At the r2SCAN level, monoclinic TaSe2 (P21/c, No. 14) shows a density of electronic states g(E) within roughly 0.4 eV on either side of the Fermi level of 0.370 states/eV per atom.
According to rMS-RPBEl, ErPtSb (F-43m) has a density of electronic states g(E) within roughly 0.4 eV on either side of the Fermi level of 1.494 states/eV per atom, a spin polarization near EF of -90.32 % and a maximum atom-resolved spin moment of 2.761 Bohr magnetons.
At the r2SCAN level, monoclinic Ti3B2O (C2/c, No. 15) shows a density of electronic states g(E) within roughly 0.4 eV on either side of the Fermi level of 0.245 states/eV per atom and an energy relative to the C2/m ordering of -18.85 meV per atom.
According to rVV10, trigonal Pd2AsTe3 (P-3m1, No. 164) has a density of electronic states g(E) within roughly 0.4 eV on either side of the Fermi level of 0.420 states/eV per atom.
At the r2SCAN level, rhombohedral IrCo3Na4Te8 (R-3m, No. 166) shows a density of electronic states g(E) within roughly 0.4 eV on either side of the Fermi level of 0.256 states/eV per atom.
At the r2SCAN+SOC level, MgCdSc3Ag (I4/mmm) (+2% biaxial strain in the (110) plane) shows a density of electronic states g(E) within roughly 0.4 eV on either side of the Fermi level of 0.886 states/eV per atom.
According to HISS, monoclinic Cd5Zn2Hf4 (P2/m, No. 10) has a density of electronic states g(E) within roughly 0.4 eV on either side of the Fermi level of 0.581 states/eV per atom.
At the r2SCAN level, orthorhombic AlIn5P3Sb3 (Amm2, No. 38) shows a density of electronic states g(E) within roughly 0.4 eV on either side of the Fermi level of 0.338 states/eV per atom.
According to PBEsol, tetragonal CoMnCaBaO5 (I4/mmm, No. 139) (uniaxial strain ε = +2% along [001]) has a density of electronic states g(E) within roughly 0.4 eV on either side of the Fermi level of 0.463 states/eV per atom, a spin polarization near EF of -37.58 % and a maximum atom-resolved spin moment of 2.995 Bohr magnetons.
At the rev-vdW-DF2 level, hexagonal GaBN2 (P-6m2, No. 187) shows a density of electronic states g(E) within roughly 0.4 eV on either side of the Fermi level of 0.071 states/eV per atom.
According to r2SCAN, monoclinic RhVTi (P2/c, No. 13) (pressure: 10 GPa) has a density of electronic states g(E) within roughly 0.4 eV on either side of the Fermi level of 0.924 states/eV per atom.
At the WC level, AgPb2As3 (Cc) shows a density of electronic states g(E) within roughly 0.4 eV on either side of the Fermi level of 0.247 states/eV per atom.
At the LDA level, RuCo3Si8 (Cmmm) (at 8 GPa) shows a density of electronic states g(E) within roughly 0.4 eV on either side of the Fermi level of 0.389 states/eV per atom.
At the MVS level, Fe9Se10 (P-1) shows a density of electronic states g(E) within roughly 0.4 eV on either side of the Fermi level of 0.718 states/eV per atom, a spin polarization near EF of -18.67 % and a maximum atom-resolved spin moment of 3.460 Bohr magnetons.
According to r2SCAN, triclinic InAlCo2O8 (P-1, No. 2) has a density of electronic states g(E) within roughly 0.4 eV on either side of the Fermi level of 0.346 states/eV per atom, a spin polarization near EF of -96.61 % and a maximum atom-resolved spin moment of 0.867 Bohr magnetons.
According to r2SCAN, MnCu2Zn (P4/mmm) (-0.5% biaxial strain in the (001) plane) has a density of electronic states g(E) within roughly 0.4 eV on either side of the Fermi level of 0.440 states/eV per atom and a maximum atom-resolved spin moment of 3.719 Bohr magnetons.
According to HSE06, YPtNi3Pd (Imma) has a density of electronic states g(E) within roughly 0.4 eV on either side of the Fermi level of 0.668 states/eV per atom.
At the r2SCAN level, hexagonal Al3NiCoIrZr3 (P-6, No. 174) shows a density of electronic states g(E) within roughly 0.4 eV on either side of the Fermi level of 0.504 states/eV per atom.
According to LDA, monoclinic WNiSe4 (P2/c, No. 13) (uniaxial strain ε = -0.75% along [100]) has a density of electronic states g(E) within roughly 0.4 eV on either side of the Fermi level of 0.667 states/eV per atom.
According to BLYP, La4ZnCd2HgSi4 (C2) has a density of electronic states g(E) within roughly 0.4 eV on either side of the Fermi level of 0.631 states/eV per atom.
According to WC, hexagonal Fe6HfGe6 (P6/mmm, No. 191) (-2.4% isotropic strain within the (10-10) plane) has a density of electronic states g(E) within roughly 0.4 eV on either side of the Fermi level of 0.922 states/eV per atom, a spin polarization near EF of -43.85 % and a maximum atom-resolved spin moment of 1.277 Bohr magnetons. In the lab, unstrained Fe6HfGe6 (P6/mmm) shows an ordered moment of 1.9 μB (for Fe, powder neutron diffraction at low temperature).
At the r2SCAN+rVV10+SOC level, triclinic W2ZrNbC4 (P-1, No. 2) shows a density of electronic states g(E) within roughly 0.4 eV on either side of the Fermi level of 0.360 states/eV per atom.
According to HSE06, orthorhombic Pb4CaBa (Pnma, No. 62) (+1.5% isotropic strain within the (010) plane) has a density of electronic states g(E) within roughly 0.4 eV on either side of the Fermi level of 0.423 states/eV per atom, an E_strained − E_unstrained of 2.932 meV per atom and an average in-plane stress (σxx + σyy)/2 (tensile > 0) of 0.821 GPa.
At the PBEsol level, monoclinic PbAg2S3 (Cc, No. 9) shows a density of electronic states g(E) within roughly 0.4 eV on either side of the Fermi level of 0.399 states/eV per atom.
According to HSE06+D3(BJ), TaWS2Te2 (P3m1) (-2.4% biaxial strain in the (0001) plane) (remark: doubtful: the average over energy may be far from the value at the Fermi level itself, and can even change the other way) has a density of electronic states g(E) within roughly 0.4 eV on either side of the Fermi level of 0.382 states/eV per atom.
According to MS-PBEl, orthorhombic Ni5Si (Pmmn, No. 59) (spin-paired calculation) has a density of electronic states g(E) within roughly 0.4 eV on either side of the Fermi level of 1.135 states/eV per atom.
At the HSE06 level, Si6C5Sn (P3m1) (at 1 GPa) shows a density of electronic states g(E) within roughly 0.4 eV on either side of the Fermi level of 0.175 states/eV per atom.
At the MS2 level, Al3In3P2N3Sb (Pmm2) shows a density of electronic states g(E) within roughly 0.4 eV on either side of the Fermi level of 0.234 states/eV per atom.
At the PBEsol level, rhombohedral SnIn4Se8 (R3m, No. 160) (uniaxial strain ε = +1.5% along [1-100]) shows a density of electronic states g(E) within roughly 0.4 eV on either side of the Fermi level of 0.377 states/eV per atom, an E_strained − E_unstrained of 0.560 meV per atom and a tension-positive uniaxial stress of 0.454 GPa.
According to BEEF-vdW, monoclinic Zr6B3N2 (C2/m, No. 12) (in the unit cell of Zr6C3N2) has a density of electronic states g(E) within roughly 0.4 eV on either side of the Fermi level of 0.428 states/eV per atom.
At the vdW-DF level, trigonal Sn2TaPb3O9 (P-3m1, No. 164) shows a density of electronic states g(E) within roughly 0.4 eV on either side of the Fermi level of 0.241 states/eV per atom.
At the OFR2 level, trigonal Pt3Ti2S3Se7 (P3m1, No. 156) (pressure: 4 GPa) shows a density of electronic states g(E) within roughly 0.4 eV on either side of the Fermi level of 0.290 states/eV per atom.